Crystal; Symmetry; Case; measured; Functional; Remark; Result
InGaN2; P-4m2; +1% biaxial strain in the (100) plane; -; DFT-r2SCAN; -; "length of lattice vector c 4.846 angstrom; mass density 6.488 g/cc; average nearest-neighbour interatomic distance 2.027 angstrom; minimum first-shell distance around In 2.152 angstrom; largest In–ligand distance in the first coordination shell 2.156 angstrom; ε_⊥ (normal to the (100) plane) -0.648 %"
CaRh2GaSi; I4mm; -; -; OFR2; -; density of states N(E) averaged over approximately E_F ± 0.2 eV 0.412 states/eV per atom
Ti2Ta3VC4; C2; -; -; DFT-r2SCAN; -; "mass density 9.924 g/cc; average nearest-neighbour interatomic distance 2.105 angstrom; a 5.289 angstrom; b lattice parameter 9.290 angstrom; length of lattice vector c 5.289 angstrom; conventional unit cell angle β 108.3 degrees"
rutile WO2; P42/mnm; -; WO2 (MoO2 type, monoclinic, P21/c): density = 10.82 g/cm³ (X-ray); DFT-r2SCAN; -; "a 4.967 angstrom; length of lattice vector c 2.672 angstrom; mass density 10.87 g/cc; average nearest-neighbour interatomic distance 1.965 angstrom; average bond length from W to its 6 closest atoms 2.018 angstrom"
LaMnAsO6; P312; -; -; DFT-r2SCAN; -; lowest optical-branch frequency at the BZ center (negative for an imaginary mode) 119.9 cm-1
Ba4Sr2Te3S3; Cm; -; -; DFT-PBEsol; -; atomic volume 35 Å^3/atom
CsScSe2; C2/c; -; -; optB88-vdW; -; theoretical E_g^dir 2.084 eV
SrCa2As2; P-3m1; -; -; DFT-r2SCAN; -; directional harmonic mean hole mass ⟨1/m_h*⟩⁻¹ 0.614 m₀
MgPt2Si; I4/mmm; on the lattice of MgPt2Ga; -; DFT-r2SCAN; -; "(ρλ)_ab 11.67 10⁻¹⁶ Ω m²; c-axis resistivity scaling figure of merit (ρ_0λ) 6.220 10⁻¹⁶ Ω m²"
VRuCoPt; P-1; -; -; PET-OMat-S (machine-learned potential); -; atomic volume 13 Å^3/atom
TaRuRhGa; F-43m; on the lattice of ZrRuRhGa; -; PBEsol+DMFT; -; "long-time d-shell moment in the paramagnet (maximum over sites) 0.167 μ_B; max. d-shell μ_inst 1.489 μ_B; quasiparticle mass renormalization 1.159"
GdScO3; Pnma; +1% uniaxial strain along [100]; -; B1WC; -; largest atomic spin magnetic moment 6.833 μ_B
δ-Pd2Al3; -; -; -; DFT-r2SCAN; -; lowest optical-branch frequency at the BZ center (negative for an imaginary mode) 147.4 cm-1
BaSe3; P-421m; -; -; DFT-PBEsol; without LO-TO splitting; highest-frequency Γ mode without LO–TO splitting 242 cm-1
GaGeSbSe4; R3m; on the lattice of ScGeSbSe4; -; rVV10; -; density of states N(E) averaged over approximately E_F ± 0.2 eV 0.178 states/eV per atom
RbSnP; R3m; -; -; DFT-PBEsol; -; ΔH_f -0.3 eV per atom
corundum-type In2S3; -; -; In2S3 (I41/amd): static permittivity = 13.5; DFT-PBEsol; doubtful; low-frequency dielectric constant 20
MoPt2Au; P4/mmm; -; -; DFT-r2SCAN; -; atomic volume 16 Å^3/atom
HfGe; Pnma; -; -; DFT-r2SCAN; without LO-TO splitting; highest-frequency Γ mode without LO–TO splitting 242 cm-1
Au3VTe4; P-43m; -; -; DFT-PBEsol; doubtful; low-frequency dielectric constant 16
CaScCu2Pb2; P-3m1; +0.5% biaxial strain in the (0001) plane; -; vdW-DF3-opt2; -; "density of states N(E) averaged over approximately E_F ± 0.2 eV 0.491 states/eV per atom; average of the two in-plane principal stresses (tension taken as positive) 0.430 GPa"
Y2MnRu3Si4; C222; -; -; DFT-PBEsol; doubtful: it relaxed to a cell whose proportions differ from the given one's by over 8%; compression modulus 157 GPa
BaCaZn2Si2; P-3m1; -; -; DFT-PBEsol; -; compression modulus 53 GPa
SnMg3SeTe3; Pmm2; -; -; HISS; -; theoretical VBM–CBM gap 1.4 eV
Ti3Mo5; Fmmm; -; -; DFT-r2SCAN; -; "mass density 8.243 g/cc; average nearest-neighbour interatomic distance 2.684 angstrom; a 6.302 angstrom; b lattice parameter 8.692 angstrom; length of lattice vector c 9.170 angstrom; mean bond length between the Ti site and its 8 nearest neighbours 2.733 angstrom"
greenockite (CdS); -; +1.5% shear strain between [0001] and [1-100]; unstrained CdS (greenockite, P63mc): band gap = 2.4 eV; DSH; -; theoretical VBM–CBM gap 2.6 eV
Cu2ZnGeTe4; I-4; -; -; DFT (LDA); -; atomic volume 26 Å^3/atom
Ba2GeO4; I4/mmm; on the lattice of Ba2SnO4; -; mBJ; -; theoretical VBM–CBM gap 3.7 eV
cubic Sr2Si; Fm-3m; -0.8% biaxial strain in the (001) plane; unstrained Sr2Si (Pnma): volume = 33.35 Å³/atom (diffraction); DFT-r2SCAN; -; atomic volume 37 Å^3/atom
NaCu3Se2; P-3m1; -; -; PET-OMAD-S (machine-learned potential); -; atomic volume 22 Å^3/atom
TiNbCN; I-4m2; -; -; vdW-DF3-opt1; -; ΔH_f -1.3 eV per atom
Sn2HfS3Se3; P3m1; -; -; r2SCAN+D3(BJ)-ATM; -; theoretical E_g^dir 1.573 eV